Calculated properties

PBEsol gives LiAgIn2 (F-43m, No. 216) a ΔHf of -0.14 eV atom⁻¹.
SCAN predicts that Ti3PtSi4 (Pm, No. 6) (remark: doubtful: it includes the strain energy of another functional's geometry) has a ΔHf of -0.62 eV atom⁻¹.
SevenNet-0 (machine-learned potential) gives Hf3TiO8 (Cmmm, No. 65) a ΔHf of -3.34 eV atom⁻¹.
r²SCAN predicts that SrFeSnBi (I4/mmm, No. 139) (remark: doubtful: it includes the strain energy of another functional's geometry) has a ΔHf of -0.17 eV atom⁻¹.
SevenNet-0 (machine-learned potential) predicts that HfZr4Se10 (I4/m) has a ΔHf of -1.18 eV atom⁻¹.
PET-OMat-S (machine-learned potential) gives HfTa (P4/mmm, No. 123) (remark: doubtful: it relaxed to a cell whose proportions differ from the given one's by over 8%) a ΔHf of 0.19 eV atom⁻¹.
MACE-MPA-0 (machine-learned potential) gives Cd3CS (Pmmm) (remark: doubtful: it relaxed to a cell whose proportions differ from the given one's by over 8%) a ΔHf of 0.51 eV atom⁻¹.
PBE+U predicts that Sc2MnO4 (P4/ncc, No. 130) has a ΔHf of -3.13 eV atom⁻¹.
PET-OMat-S (machine-learned potential) predicts that Fe6PtNi (P4/mmm, No. 123) (remark: doubtful: it relaxed to a cell whose proportions differ from the given one's by over 8%) has a ΔHf of -0.02 eV atom⁻¹.
PBE gives TiNbCN (R3m, No. 160) (remark: doubtful: it includes the strain energy of another functional's geometry) a ΔHf of -1.10 eV atom⁻¹.
PET-OMAD-S (machine-learned potential) gives Ti2MoCN2 (P3m1) a ΔHf of -1.22 eV atom⁻¹.
PBEsol predicts that Pt3PdGeSi3 (Pm) has a ΔHf of -0.66 eV atom⁻¹.
PBEsol predicts that Ti2Ag (I4/mmm, No. 139) has a ΔHf of -0.09 eV atom⁻¹. In the lab, Ti2Ag (I4/mmm) shows a formation enthalpy of -6.901 kJ/mol (powder, direct synthesis calorimetry).
LDA gives RuNi2Al6 (P-3m1, No. 164) a ΔHf of -0.38 eV atom⁻¹.
PET-MAD-S 1.6 (machine-learned potential) predicts that HfTiV2Si4 (Pmmm, No. 47) has a ΔHf of -0.33 eV atom⁻¹.
PBE gives TaVO5 (Pm, No. 6) a ΔHf of -2.49 eV atom⁻¹.